Task: estimate the PBE result for cubic Ti<sub>4</sub>C<sub>3</sub>N in #221 (using the Hf<sub>4</sub>C<sub>3</sub>N cell parameters).
Answer: Poisson's ratio (Voigt–Reuss–Hill average) 0.122, longitudinal acoustic velocity (polycrystalline average) 7.424 km/s, transverse acoustic velocity v<sub>T</sub> in polycrystalline form 4.872 km/s and Debye temperature from elastic constants 688.0 K

Task: estimate the PBEsol result for rhombohedral Sc<sub>2</sub>PbHfO<sub>6</sub> in #148 (under an applied pressure of 3 GPa).
Answer: unit-cell edge length a 5.631 Å, c 15.09 Å, ρ<sub>calc</sub> 6.871 g cm⁻³ and mean distance to the closest neighbouring atom 2.071 Å

Q: What does PBE give for In2GaAlAs4 in Pm (+3% biaxial strain in the (100) plane)?
A: The longest Al–neighbour distance in the first coordination sphere is 2.596 Å and the strain perpendicular to the (100) plane is -1.306 %.

Task: estimate the SevenNet-l3i5 (machine-learned potential) result for trigonal ordered Mg<sub>0.5</sub>Zn<sub>0.5</sub>O in #156 (remark: without LO-TO splitting).
Answer: highest Γ-point phonon frequency 509 cm^-1

Task: estimate the PBEsol result for monoclinic Ta<sub>2</sub>NbCN<sub>2</sub> in #6.
Answer: DOS within ~0.2 eV of E<sub>F</sub> 0.219 states/eV per atom

Q: What does PET-MAD-S 1.6 (machine-learned potential) give for Zr2TiPdSi4 in Pm?
A: The lowest q = 0 optical phonon frequency ν<sub>opt</sub> (minus sign if imaginary) is 78.32 cm^-1.

Task: estimate the PBEsol result for a 2D form of VOBr (using the TiOBr cell parameters) (remark: doubtful).
Answer: largest on-site spin moment 1.529 μ_B

Task: estimate the PBE result for K2OsCl4Br2 in Imm2 (at 1.5 GPa).
Answer: V/N 26.9 Å3/atom

As measured, ZrO2 (phase not stated) has a band gap of 5.8 eV.
Q: What does GW (G0W0 from PBE) give for rutile-type ZrO<sub>2</sub> in #136?
A: The theoretical E<sub>gap</sub> is 5.17 eV.

Task: estimate the PBEsol result for orthorhombic Fe<sub>3</sub>CoB<sub>4</sub> in #44.
Answer: V/N 7.8 Å3/atom

Q: What does PBE give for GaAl5P5Sb in Cm (remark: doubtful)?
A: The hole conductivity effective mass (directional harmonic mean) is 0.311 m_0.

Task: estimate the PW91 result for rhombohedral RhCo in #166 (biaxially strained by +3.6% in the (11-20) plane, cell otherwise fixed).
Answer: total magnetic moment per atom 1.22 μB/atom

Q: What does PBE give for GeSiN2O in P21 (+1.5% biaxial strain in the (100) plane)?
A: The m<sub>e</sub>* is 0.41 m_0.

Q: What does MACE-MPA-0 (machine-learned potential) give for trigonal TaNb<sub>5</sub>N<sub>6</sub> in #156?
A: The modulus of rigidity (Hill average) is 42.67 GPa, the E<sub>Hill</sub> is 120.3 GPa, the second-order elastic constant C<sub>11</sub> is 272.2 GPa, the second-order elastic constant C<sub>12</sub> is 198.6 GPa, the second-order elastic constant C<sub>13</sub> is 185.3 GPa and the second-order elastic constant C<sub>33</sub> is 319.1 GPa.

Task: estimate the r²SCAN+rVV10 result for monoclinic Ga<sub>3</sub>SeS<sub>2</sub> in #12 (-0.8% equibiaxial strain in (010)).
Answer: hole conductivity effective mass (directional harmonic mean) 0.350 m_0

Measurements on unstrained K3ZnH5 (I4/mcm) find a volume of 17.83 Å³/atom (diffraction).
Q: What does PET-MAD-S 1.6 (machine-learned potential) give for K3ZnH5 in I4/mcm (+1.5% biaxial strain in the (001) plane)?
A: The V/N is 17.5 Å3/atom.

Task: estimate the r2SCAN result for BaSi in Cmcm (at 0.5 GPa) (remark: doubtful).
Answer: mean magnitude of the group velocity on the Fermi surface 3.284 10⁵ m/s

Task: estimate the r²SCAN+rVV10 result for monoclinic ordered Hf<sub>0.25</sub>Ti<sub>0.75</sub>Si<sub>0.5</sub>Ge<sub>0.5</sub> in #6 (remark: doubtful: it includes the strain energy of another functional's geometry).
Answer: formation energy from the elements -0.75 eV/atom

Task: estimate the PBEsol result for Sc2GaN3 in I4/mmm.
Answer: Debye temperature from elastic constants 785.4 K

Q: What does PET-OMAD-S (machine-learned potential) give for trigonal SiPdGe in #157?
A: The bulk modulus B<sub>0</sub> is 109 GPa.

Task: estimate the rev-vdW-DF2 result for tetragonal MgFe<sub>3</sub>Se<sub>4</sub> in #115 (spin-polarized, FM).
Answer: formation energy from the elements -0.30 eV/atom

Task: estimate the PBEsol result for ScYAl2O6 in P4/mmm.
Answer: hole conductivity effective mass (directional harmonic mean) 0.682 m_0

Q: What does WC give for rhombohedral AuInO<sub>2</sub> in #166?
A: The DOS within ~0.2 eV of E<sub>F</sub> is 0.179 states/eV per atom and the mean magnitude of the group velocity on the Fermi surface is 1.929 10⁵ m/s.

Q: What does PBEsol give for Ga4PAs2Sb in R3m (+3% biaxial strain in the (0001) plane)?
A: The unit-cell edge length a is 4.167 Å, the c is 39.15 Å, the ρ<sub>calc</sub> is 4.921 g cm⁻³, the mean distance to the closest neighbouring atom is 2.457 Å, the shortest P–neighbor distance in the first coordination shell is 2.350 Å and the longest P–neighbour distance in the first coordination sphere is 2.496 Å.

Q: What does PBE give for trigonal Co<sub>7</sub>Ir<sub>3</sub> in #156?
A: The total magnetic moment per atom is 1.27 μB/atom.

Q: What does SCAN give for rhombohedral ordered Zn<sub>0.5</sub>Cd<sub>0.5</sub>Se<sub>0.25</sub>Te<sub>0.75</sub> in #160?
A: The V/N is 29.8 Å3/atom.

Task: estimate the HSEsol result for trigonal HfSiC<sub>2</sub> in #156.
Answer: theoretical E<sub>gap</sub> 1.51 eV

Experimentally, unstrained La2O3 (P-3m1) has a band gap of 6.0 eV.
Q: What does HSE06@PBE give for trigonal La<sub>2</sub>O<sub>3</sub> in #164 (-1.2% equibiaxial strain in (10-10))?
A: The theoretical E<sub>gap</sub> is 5.58 eV.

As measured, RuSi (Pm-3m) has a = 2.9 Å (α, CsCl type) and a density of 8.5 g/cm³ (β, B2).
Q: What does PBE give for CsCl-type RuSi?
A: The unit-cell edge length a is 2.935 Å, the ρ<sub>calc</sub> is 8.479 g cm⁻³ and the mean distance to the closest neighbouring atom is 2.542 Å.

Q: What does GW (G0W0 from PBE) give for trigonal Al<sub>3</sub>PAsSb in #156 (-1.5% equibiaxial strain in (0001))?
A: The theoretical E<sub>gap</sub> is 0.86 eV.

Q: What does PBEsol give for alpha-WO<sub>3</sub> in #130 (uniaxial [110] strain of -1.5%) (remark: doubtful)?
A: The hole conductivity effective mass (directional harmonic mean) is 1.787 m_0.

Task: estimate the RPBE result for orthorhombic ordered Ba<sub>0.5</sub>Ca<sub>0.5</sub>AuSi in #25.
Answer: theoretical E<sub>gap</sub> 0.00 eV